{"compound": "orthorhombic LaIrGe2(001)", "space_group": "Cmcm, no. 63", "system": "4.4 Å film", "method": "PET-OMAD-S (machine-learned potential)", "surface energy [J/m²]": 1.04}
{"compound": "Cd2SnGeAs4", "space_group": "I-4", "system": "neutral Cd vacancy (site 1 of 2), 32-atom cell, from the pure elements", "method": "LDA", "remark": "doubtful", "formation energy [eV]": 1.97}
{"compound": "tetragonal Ti4VGe3", "space_group": "I4/mcm, no. 140", "method": "PBEsol", "formation energy [eV per atom]": -0.71}
{"compound": "rhombohedral KUF6", "space_group": "R-3, no. 148", "method": "HISS", "calculated band gap [eV]": 6.15}
{"compound": "orthorhombic Co2Ga3Sn", "space_group": "Fmm2, no. 42", "method": "PET-OMat-S (machine-learned potential)", "volume [Å³ per atom]": 15.9}
{"compound": "HfTiZr2Se2O10", "space_group": "Cm", "method": "r²SCAN+D3(BJ)", "volume [Å³ per atom]": 12.9}
{"compound": "tetragonal Ta5Mo4Pt(110)", "space_group": "P4/mmm, no. 123", "system": "6.8 Å film", "method": "r2SCAN", "surface energy [J/m²]": 2.77}
{"compound": "rhombohedral Co3Al3Si", "space_group": "R-3m, no. 166", "system": "gallium substitutional on silicon, 1 in 4", "method": "r2SCAN", "density of states within about 0.4 eV of the Fermi level [states/eV per atom]": 0.381, "spin polarisation near the Fermi level [%]": 21.93, "largest spin moment on one atom [μB]": 0.512}
{"compound": "Ti3AlCu12", "space_group": "Fmm2", "method": "r2SCAN", "density [g/cm³]": 7.747, "mean distance to the nearest neighbour [Å]": 2.537, "lattice constant a [Å]": 8.568, "lattice constant b [Å]": 10.44, "lattice constant c [Å]": 8.940, "mean distance from Ti to its 12 nearest neighbours [Å]": 2.617}
{"compound": "rhombohedral SrCa3Rh", "space_group": "R-3m, no. 166", "system": "zirconium substitutional on calcium, 1 in 21", "method": "rev-vdW-DF2", "density of states within about 0.4 eV of the Fermi level [states/eV per atom]": 0.741}
{"compound": "tetragonal AuCu8(110)", "space_group": "I4/mmm, no. 139", "system": "10.9 Å film", "method": "EAM (force field)", "surface energy [J/m²]": 1.45}
{"compound": "monoclinic Ti3CoAl8", "space_group": "P2/m, no. 10", "system": "neutral antisite cobalt on the titanium sublattice (next to 10 Al and 2 Co), 24-atom cell, from the pure elements", "method": "LDA", "remark": "doubtful: it includes the strain energy of another functional's geometry", "formation energy [eV]": 1.38}
{"compound": "hexagonal IrAl3(0001)", "space_group": "P6_3/mmc, no. 194", "system": "15.5 Å film", "method": "PBEsol", "density of states within about 0.2 eV of the Fermi level [states/eV per atom]": 0.495}
{"compound": "trigonal Mn2GeI6", "space_group": "P-31m, no. 162", "method": "r2SCAN", "remark": "not the ground state", "hole mass (harmonic mean over directions) [m_e]": 1.321, "largest spin moment on one atom [μB]": 4.632}
{"compound": "cubic HfNi2Ga(110)", "space_group": "Fm-3m, no. 225", "system": "8.5 Å film", "method": "HSE06", "calculated band gap [eV]": 0.00}
{"compound": "γ-ErH3", "system": "neutral hydrogen vacancy (9-fold site), 24-atom cell", "method": "HISS", "remark": "doubtful: the result may owe much to the strain of another method's geometry", "density of states within about 0.4 eV of the Fermi level [states/eV per atom]": 0.034, "spin polarisation near the Fermi level [%]": 69.52}
{"compound": "orthorhombic Zn3SSeTe(100)", "space_group": "Imm2, no. 44", "system": "6.0 Å film", "method": "HSE06", "electron affinity [eV]": 3.37}
{"compound": "monoclinic Ga2S3", "space_group": "Cc, no. 9", "method": "r2SCAN", "lattice constant a [Å]": 11.23, "lattice constant b [Å]": 6.449, "lattice constant c [Å]": 7.057, "density [g/cm³]": 3.574, "mean distance to the nearest neighbour [Å]": 2.247, "β of the conventional cell [°]": 121.1, "expt.": "a = 11.121, b = 6.409, c = 7.012 Å (powder, synchrotron X-ray diffraction, on the paper's own axes), density 3.7 g/cm³"}
{"compound": "hexagonal Y3NiLi2Al3", "space_group": "P-62m, no. 189", "method": "PBEsol+DMFT", "largest lasting moment of a d shell in the paramagnet [μB]": 0.055, "largest instantaneous moment of a d shell [μB]": 0.991, "mass enhancement of the quasiparticles": 1.031}
{"compound": "orthorhombic Ni2GeSi(010)", "space_group": "Pmc2_1, no. 26", "system": "16.9 Å film", "method": "PBEsol", "work function [eV]": 4.44}
{"compound": "FePd2Cu", "space_group": "P4/mmm", "method": "PBEsol", "lattice constant a [Å]": 2.720, "lattice constant c [Å]": 7.092}
{"compound": "pyrochlore Gd2Sn2O7", "system": "vanadium substitutional on tin, 1 in 8", "method": "r2SCAN", "net spin moment of the cell [μB]": 57, "largest spin moment on one atom [μB]": 6.751}
{"compound": "MgCoSn", "space_group": "P4/nmm", "method": "LDA", "calculated band gap [eV]": 0.00}
{"compound": "Mg2AgGaSe4", "space_group": "I-42m", "system": "(100) surface, 8.9 Å film", "method": "HISS", "electron affinity [eV]": 4.45}
{"compound": "tetragonal Ru2Ge3", "space_group": "P-4c2, no. 116", "system": "technetium substitutional on ruthenium (site 1 of 3), 1 in 16", "method": "SCAN", "remark": "doubtful: it includes the strain energy of another functional's geometry", "substitution energy [eV]": 0.96}
{"compound": "monoclinic Cd3ZnS4", "space_group": "Pm, no. 6", "system": "neutral sulfur vacancy (site 3 of 8), 32-atom cell, from the pure elements", "method": "r²SCAN+D4", "remark": "doubtful: it includes the strain energy of another functional's geometry", "formation energy [eV]": 3.30}
{"compound": "monoclinic Sr2FePbO6", "space_group": "P2_1/c, no. 14", "system": "neutral antisite iron on the lead sublattice, 40-atom cell", "method": "r2SCAN", "remark": "not the ground state", "density of states within about 0.4 eV of the Fermi level [states/eV per atom]": 0.082, "net spin moment of the cell [μB]": 20, "largest spin moment on one atom [μB]": 3.528}
{"compound": "tetragonal CaAl4(100)", "space_group": "I4/mmm, no. 139", "system": "6.4 Å film", "method": "HSE06", "density of states within about 0.2 eV of the Fermi level [states/eV per atom]": 0.420}
{"compound": "tetragonal RbIF(001)", "space_group": "I4/mmm, no. 139", "system": "10.3 Å film", "method": "r²SCAN+SOC", "calculated band gap [eV]": 0.00}
{"compound": "tetragonal PdTeI", "space_group": "P4_2/mmc, no. 131", "system": "bromine substitutional on tellurium, 1 in 8", "method": "r2SCAN", "lattice constant a [Å]": 7.963, "lattice constant c [Å]": 5.694, "mean distance from the doped site to its 4 nearest neighbours [Å]": 2.828, "change in volume per atom [%]": -0.486}
{"compound": "tetragonal MgTaN2(101)", "space_group": "I4_1/amd, no. 141", "system": "3.8 Å film", "method": "HSE06", "ionization energy [eV]": 3.55}
{"compound": "chalcopyrite CuGaSe2", "system": "titanium substitutional on gallium, 1 in 8", "method": "HSE06", "remark": "doubtful: it includes the strain energy of another functional's geometry", "substitution energy [eV]": -0.83}